Compound & Space group & Case & Functional & Result & experiment \\
\hline
rutile HfO$_{2}$ & P4$_{2}$/mnm, tetragonal & +3% uniaxial strain parallel to [110] & PBEsol & unit-cell parameter a 4.907 Å; lattice parameter c 3.180 Å; ρ$_{calc}$ 9.131 g/cc; average nearest-neighbor distance ⟨d$_{NN}$⟩ 2.086 Å; shortest Hf nearest-neighbour distance 2.075 Å; distance from hafnium to the furthest atom in its first coordination sphere 2.143 Å & unstrained HfO2 (phase not stated): density = 10.108 g/cm³ (X-ray diffraction) \\
HfWO$_{4}$ & Cmmm, orthorhombic & at the lattice parameters of HfZrO$_{4}$ & LDA & density of states within about 0.2 eV of the Fermi energy 0.887 states/eV per atom & - \\
Al$_{2}$NP & R3m, rhombohedral & -1% uniaxial strain parallel to [1-100] & PBEsol & average volume per atom 14.9 Å³ per atom & - \\
CdZn3STe3 & Pm & -1% biaxial strain in the (001) plane & HSE06@PBE & theoretical minimum direct band gap 1.503 eV & - \\
Ga$_{2}$AlN$_{3}$ & P3m1, trigonal & - & PBEsol & G$_{Hill}$ 110.2 GPa; Hill Young's modulus E$_{H}$ 277.6 GPa; elastic stiffness constant C$_{11}$ 375.8 GPa; elastic stiffness constant C$_{12}$ 118.5 GPa; elastic stiffness constant C$_{13}$ 85.19 GPa & - \\
rock-salt BaS & Fm-3m & +1% uniaxial strain along [110] & AM05 & average volume per atom 32.5 Å³ per atom & unstrained BaS (Fm-3m): volume = 32.58 Å³/atom (diffraction) \\
Fe$_{2}$Co$_{7}$Ni & P3m1, trigonal & - & r²SCAN & density of states within about 0.2 eV of the Fermi energy 0.740 states/eV per atom; spin polarization ratio near the Fermi energy -65.79 %; maximum spin magnetic moment on a single atom 2.793 Bohr magnetons & - \\
nevskite (BiSe) & P-3m1 & - & MACE-MPA-0+D3(BJ) (machine-learned potential) & average volume per atom 29.3 Å³ per atom & BiSe (Fm-3m): volume = 26.87 Å³/atom (diffraction) \\